Formula	Symmetry	Case	Method	Remark	Result	measured
Ca3CSe	Pm-3m	-	LDA	-	mean atomic volume 22.4 Å³ per atom	-
ordered WSe0.5Te1.5	P3m1	-	HSE06@PBE	-	calculated electronic band gap 1.16 eV	-
SnO2	Fd-3m	under 1.5 GPa pressure	PBE	-	mean atomic volume 29.0 Å³ per atom	SnO2 (P42/mnm) at ambient pressure: volume = 11.92 Å³/atom (diffraction)
Li2VNbO6	Fm-3m	-	rSCAN	doubtful	directionally averaged hole effective mass (harmonic mean) 1.619 m_0	-
Mn2P2S3Se3	R3	-	rev-vdW-DF2	-	ΔEf -0.34 eV/atom	-
KTcO4	I41/a	under 3 GPa pressure	r2SCAN	-	effective mass of electrons 2.59 m_0	-
Si2CGe	Pmn21	(001)-plane biaxial strain: -0.75%	PBE	-	mean atomic volume 15.0 Å³ per atom	-
HfZrTi2S8	P3m1	(0001)-plane biaxial strain: +1.5%	PBE+D3(BJ)	-	mean atomic volume 20.4 Å³ per atom	-
ordered GaSe0.75S0.25	P3m1	-	r2SCAN	-	calculated electronic band gap 1.40 eV	-
YSc2GaN4	I-4m2	-	PET-MAD-S 1.6 (machine-learned potential)	-	mean atomic volume 11.9 Å³ per atom	-
YAlN2	P3m1	(0001)-plane biaxial strain: -2.4%	PBEsol	-	out-of-plane strain normal to (0001) 2.541 %	-
AsSb3	Cm	(100)-plane biaxial strain: -1%	rVV10	-	d_max from As to its first coordination shell 2.777 Å	-
Pt2GeSi	Pmc21	-1.6% uniaxial strain along [100]	PBEsol	-	mean atomic volume 15.5 Å³ per atom	-
Ce2ZrO6	Immm	(100)-plane biaxial strain: +1%	MACE-MPA-0 (machine-learned potential)	-	elastic strain energy 2.135 meV/atom; mean in-plane stress (negative in compression) 2.659 GPa	-
chalcopyrite CuGaSe2	-	under 2 GPa pressure	LDA	doubtful: the gap is so narrow that the bands may be crossed or inverted	calculated electronic band gap 0.08 eV	CuGaSe2 (chalcopyrite, I-42d) at ambient pressure: band gap = 1.67 eV
PbCaNb2O6	P4/mmm	-	WC	-	density of electronic states g(E) within roughly 0.2 eV on either side of the Fermi level 0.333 states/eV per atom	-
GaAlN2	Pmn21	at 2 GPa	PBEsol	-	lattice constant a 3.136 Å; unit-cell parameter b 5.429 Å; cell parameter along the c axis 5.075 Å; volumetric mass density 4.793 g/cm^3; ⟨dNN⟩ 1.896 Å; d_min(N–first shell) 1.880 Å	-
Ba2RuTaO6	P4/mmm	-	r2SCAN	-	density of electronic states g(E) within roughly 0.2 eV on either side of the Fermi level 0.185 states/eV per atom; degree of spin polarisation around EF -76.64 %; largest on-site spin moment 0.848 Bohr magnetons	-
MgZnGe2O6	Cm	-	MACE-MPA-0 (machine-learned potential)	-	mean atomic volume 11.2 Å³ per atom	-
Ti7Cu3Al4	P4mm	-	MACE-MPA-0 (machine-learned potential)	without LO-TO splitting	ω_max(Γ) 306 cm⁻¹	-
Ti2CuAl3	Cm	(010)-plane biaxial strain: +0.75%	r2SCAN	-	density of electronic states g(E) within roughly 0.2 eV on either side of the Fermi level 0.686 states/eV per atom; elastic strain energy 0.885 meV/atom; mean in-plane stress (negative in compression) 1.268 GPa	-
VWB4	P-6m2	-	PBE	-	volumetric mass density 8.729 g/cm^3; ⟨dNN⟩ 1.906 Å; lattice constant a 2.981 Å; cell parameter along the c axis 13.75 Å; mean distance d_avg of the 10 nearest atoms from the V site 2.271 Å	-
Au4InSb	R3	-	PET-OMAD-S (machine-learned potential)	without LO-TO splitting	ω_max(Γ) 176 cm⁻¹	-
MgAg6Cl8	Fm-3m	+0.8% biaxial strain in the (110) plane	PBE0@PBE	-	calculated lowest direct bandgap 3.358 eV	-